Task: estimate the SevenNet-0 (machine-learned potential) result for orthorhombic Ti<sub>2</sub>FeCo<sub>2</sub>Ga in Cmcm.
Answer: G<sub>H</sub> 44.28 GPa, Young's modulus (Voigt–Reuss–Hill average) 121.6 GPa, largest normal-mode wavenumber at the simulation cell's Brillouin-zone center 333.2 cm⁻¹, formation energy referenced to the P63/mmc phases of Ti<sub>2</sub>Fe<sub>3</sub>Ga and Ti<sub>2</sub>Co<sub>3</sub>Ga -2.437 meV per atom, Voigt-Reuss-Hill Poisson ratio ν<sub>VRH</sub> 0.373 and polycrystalline P-wave velocity 5.495 km s⁻¹

Task: estimate the DFT-r2SCAN result for orthorhombic TaVP<sub>2</sub> in Imm2 (remark: doubtful).
Answer: DOS near E<sub>F</sub> (about ±0.2 eV) 0.212 states/eV per atom

Q: What does DFT-PBEsol give for rhombohedral Bi<sub>2</sub>ScFeO<sub>6</sub> in R3?
A: The volume per atom is 13 Å³/atom.

Task: estimate the rev-vdW-DF2 result for a sheet of Ge2SbAlSe5 in P3m1 (1 layer) (remark: doubtful).
Answer: VBM depth below vacuum 5.9 eV

Task: estimate the WC result for triclinic ordered Sn<sub>0.1</sub>Ge<sub>0.1</sub>Si<sub>0.8</sub>C in P1 (remark: doubtful).
Answer: orientationally averaged effective hole mass (harmonic average) 0.513 m_e

Q: What does DFT-r2SCAN give for a neutral As antisite on the Se site in rhombohedral thallium arsenic selenide (Tl<sub>3</sub>AsSe<sub>3</sub>) in R3m (28 atoms per supercell)?
A: The cell spin magnetic moment is 0.999 μ_B and the largest local magnetic moment (spin contribution) is 0.271 μ_B.

Q: What does SCAN give for tetragonal SrNbO<sub>3</sub> in P4/mbm (remark: doubtful: it includes the strain energy of another functional's geometry)?
A: The heat of formation is -3.2 eV atom⁻¹.

Task: estimate the MACE-MPA-0+D3(BJ) (machine-learned potential) result for tetragonal ordered CdTe<sub>0.5</sub>S<sub>0.5</sub> in P-4m2.
Answer: volume per atom 30 Å³/atom

Q: What does PBE+D3(BJ) give for a nanosheet of 2H-WSSe (3 ML)?
A: The orientationally averaged effective hole mass (harmonic average) is 1.005 m_e.

Task: estimate the DFT-r2SCAN result for a sheet of α-GeSe in Pnma (2 layers).
Answer: calculated band gap E<sub>g</sub> 1.2 eV
In experiments on GeSe (Pnma), the band gap is 1.26 eV (nanostructure, 4 layers, diffuse reflectance).

Q: What does DFT-PBEsol give for the tetragonal PdAu<sub>2</sub>(001) surface in I4/mmm (5.9 Å thick film) (remark: doubtful)?
A: The DOS near E<sub>F</sub> (about ±0.2 eV) is 0.451 states/eV per atom.

Task: estimate the PBE+D3(BJ) result for trigonal antimony triiodide.
Answer: largest normal-mode wavenumber at the simulation cell's Brillouin-zone center 165.0 cm⁻¹

Q: What does SevenNet-0 (machine-learned potential) give for the rhombohedral MgSnSb<sub>2</sub>(11-20) surface in R3m (6.9 Å thick film)?
A: The E<sub>surf</sub> is 0.3 J/m2.

Q: What does DFT-PBE give for a neutral Ga vacancy in zinc-blende gallium phosphide (Ga-rich limit, 32-atom supercell)?
A: The defect formation enthalpy ΔH<sub>f</sub> is 4.4 eV.

Q: What does DFT-PBEsol give for SnGeSi4O12 in C2?
A: The heat of formation is -2.4 eV atom⁻¹.

Task: estimate the DFT-PBEsol result for Zn replacing Li in β-lithium aluminate (on 1 of 8 sublattice sites).
Answer: cell length a 5.316 Å, b 6.329 Å, c-axis length 4.960 Å, doped-site bond distance d<sub>avg</sub>, averaged over the 4 nearest neighbours 2.084 Å and change in average atomic volume 3.033 %

Q: What does DFT-PBE give for a neutral Ni antisite on the Si site (next to 2 Co, 4 Si and 2 Ti) in orthorhombic Ti<sub>2</sub>CoNiSi<sub>8</sub> in Cmmm (24-site supercell, all Δμ = 0 relative to the elemental phases)?
A: The defect formation enthalpy ΔH<sub>f</sub> is 0.8 eV.

Q: What does MACE-MPA-0 (machine-learned potential) give for a neutral Ti vacancy in trigonal ordered Hf<sub>0.5</sub>Ti<sub>0.5</sub>Se<sub>2</sub> in P-3m1 (24-site supercell, all Δμ = 0 relative to the elemental phases) (remark: doubtful: it includes the strain energy of another functional's geometry)?
A: The defect formation enthalpy ΔH<sub>f</sub> is 5.4 eV.

Task: estimate the PBE+D3(BJ) result for In replacing Nb in monoclinic NbW<sub>3</sub>Te<sub>8</sub> in Pm (on 1 of 4 sublattice sites).
Answer: substitutional energy 2.8 eV

Q: What does DFT-r2SCAN give for orthorhombic ordered Sn<sub>0.25</sub>Si<sub>0.5</sub>Ge<sub>0.25</sub>O<sub>2</sub> in Pmmm (remark: doubtful: it includes the strain energy of another functional's geometry)?
A: The heat of formation is -2.2 eV atom⁻¹.

Q: What does PET-OMat-S (machine-learned potential) give for monoclinic Mo<sub>2</sub>CoS<sub>4</sub> in C2/m?
A: The heat of formation is -0.6 eV atom⁻¹.

Q: What does PBE+D3(BJ) give for a nanosheet of hexagonal WPI in P6<sub>3</sub>mc (2 ML)?
A: The cleavage energy is 1.4 J/m2.

Q: What does HSEsol give for the (100) surface of NaZnP in P4/nmm (8.0 Å film)?
A: The calculated smallest valence-to-conduction band gap at the same k-point is 1.380 eV.

Task: estimate the DFT-r2SCAN result for a neutral Al-on-P antisite in Al4PAs3 in Pmm2 (under -2.4% of biaxial strain in the (001) plane, 32-atom cell, from the pure elements) (remark: doubtful: it includes the strain energy of another functional's geometry).
Answer: defect formation enthalpy ΔH<sub>f</sub> 4.7 eV